calcium iron oxide (CaFe6O10) (space group #2) was studied in r2SCAN+U, where its bulk modulus equals 145 GPa.
Within r2SCAN+rVV10, SnVO3F (space group P21/c) is found to have a density of 5.72 g/cm³, an energy above competing phases of 21 meV/atom, a cohesive energy of 5.43 eV/atom and a states at Fermi level of 0.13 per eV per atom.
Within r2SCAN meta-GGA, bismuth cadmium gold sulfide (BiCd2AuS4) (space group #65) is found to have a density of 7.43 g/cm³, an energy above competing phases of 158 meV/atom, a cohesive energy of 2.86 eV/atom and a states at Fermi level of 0.08 per eV per atom.
Hg5Ga2S8 (space group I-4m2) was studied in r2SCAN+rVV10, where its formation energy equals -0.41 eV/atom.
zinc titanium molybdenum nitride (Zn2TiMoN4) (space group #164) was studied in r2SCAN meta-GGA, where its density equals 6.62 g/cm³, its energy above competing phases equals 92 meV/atom, its cohesive energy equals 4.74 eV/atom and its states at Fermi level equals 0.12 per eV per atom.
Nb5Fe2Al13 (space group I4/m) was studied in DFT (PBEsol), where its theoretical band gap equals 0.00 eV.
bismuth chromium oxide (BiCrO3) (space group #161) was studied in HSE06 hybrid DFT, where its theoretical band gap equals 3.38 eV. Experiment gives BiCrO3 (monoclinic distorted perovskite, C2/c) a band gap of 1.4 eV (powder, soft X-ray emission and absorption).
Within r2SCAN+U, Ruddlesden-Popper Sr2MnO4 is found to have a shear modulus of 85 GPa and a Young's modulus of 212 GPa.
cesium nickel telluride (CsNi3Te4) (space group #191) (non-spin-polarized) was studied in r2SCAN+rVV10, where its formation energy equals -0.32 eV/atom.
scandium zirconium oxide (Sc2Zr2O7) (space group #38) was studied in r2SCAN meta-GGA, where its density equals 4.96 g/cm³, its energy above competing phases equals 95 meV/atom and its cohesive energy equals 7.27 eV/atom.
Within r2SCAN meta-GGA, SrFeAsO (space group #11) is found to have a density of 5.51 g/cm³, an energy above competing phases of -11 meV/atom and a cohesive energy of 4.60 eV/atom.
yttrium chromium niobium oxide (YCrNbO6) (space group #31) was studied in r2SCAN+U, where its formation energy equals -3.00 eV/atom.
Within r2SCAN+rVV10, Rb8Cu3Pd9S16 (space group P2/m) (remark: the magnetic order is undecided) is found to have a net magnetic moment of 0.03 μB/atom.
β-In2Se3 (space group R-3m) was studied in r2SCAN+rVV10, where its formation energy equals -0.66 eV/atom. As measured, In2Se3 (hexagonal) has a formation enthalpy of -343 kJ/mol, or -0.711 eV/atom.
yttrium boride (Y6B) (space group #148) was studied in r2SCAN meta-GGA, where its density equals 4.17 g/cm³, its energy above competing phases equals 112 meV/atom, its cohesive energy equals 4.44 eV/atom and its states at Fermi level equals 0.80 per eV per atom.
Within r2SCAN meta-GGA, the (11-21) surface of Fe6CoIrPt (space group P-3m1) is found to have a surface energy of 2.46 J/m2.